Relaxed structures from a DFT study of InGaZnO4 (R3m) with I on 2.78% of the O sites (1.4×10²¹ cm⁻³); crystal with Ga and Zn in separate layers, periodic array of neutral dopants, site beside 1 Ga and 3 Zn, at the undoped r2SCAN lattice

They can include metastable forms, forms that only their symmetry keeps from distorting, and reference structures, such as a clean host or a free molecule. Many lattices were held, and may come from another functional.

A doped cell (9 Ga, 1 I, 9 In, 35 O and 9 Zn atoms), relaxed in r2SCAN on the undoped crystal's lattice:
63
Lattice="-4.966 8.6013 0 9.932 0 0 4.966 -0.9557 -8.5883" pbc="T T T"
Zn 3.313 1.904 -8.581
I 8.285 6.706 -8.399
O 3.313 3.835 -8.065
O 5.014 1.007 -8.016
O 8.278 0.972 -8.033
O 11.544 1.006 -8.017
O 6.595 3.774 -8.017
O 9.962 3.772 -8.017
O 1.711 6.692 -8.016
O 4.919 6.69 -8.015
O 3.313 1.9 -6.18
Ga 8.278 0.961 -6.055
Ga 3.312 3.816 -6.097
O 1.645 4.783 -6.101
O 4.979 4.782 -6.098
O 3.314 7.655 -6.068
Ga 4.965 0.956 -6.047
Ga 11.592 0.956 -6.048
O 6.627 1.915 -6.029
O 9.929 1.915 -6.026
Ga 6.634 3.826 -6.046
Ga 9.922 3.826 -6.047
O 8.278 4.786 -6.043
Ga 1.656 6.696 -6.048
Ga 4.97 6.695 -6.047
O -0.01 7.638 -5.978
O 6.636 7.637 -5.986
Ga 8.279 6.672 -5.803
O 3.312 3.785 -4.167
O 8.277 0.947 -4.114
O 1.705 0.977 -4.124
O 4.923 0.979 -4.122
O -0.031 3.858 -4.1
O 6.659 3.857 -4.1
O 1.666 6.688 -4.11
O 4.963 6.689 -4.111
O -1.652 6.643 -3.963
In 6.619 1.941 -3.127
In 9.939 1.94 -3.132
In 1.646 4.763 -3.115
In 4.98 4.763 -3.117
In 3.313 7.645 -3.08
In 6.625 7.65 -3.059
In 0.003 7.651 -3.058
In 3.313 1.921 -3.025
In 8.279 4.754 -2.88
O 6.56 0.062 -2.092
O 10 0.064 -2.095
O 3.313 5.64 -2.096
O 3.313 0.01 -1.961
O 8.279 2.817 -1.96
O 1.65 2.875 -1.994
O 4.975 2.876 -1.994
O 0.048 5.744 -1.957
O 6.578 5.745 -1.957
Zn 0.524 0.305 -0.246
Zn 6.113 0.298 -0.24
Zn 3.313 5.16 -0.236
Zn 3.317 0.015 -0.007
Zn 1.666 2.874 -0.043
Zn 4.96 2.872 -0.044
Zn 0.01 5.736 -0.005
Zn 6.615 5.737 -0.004
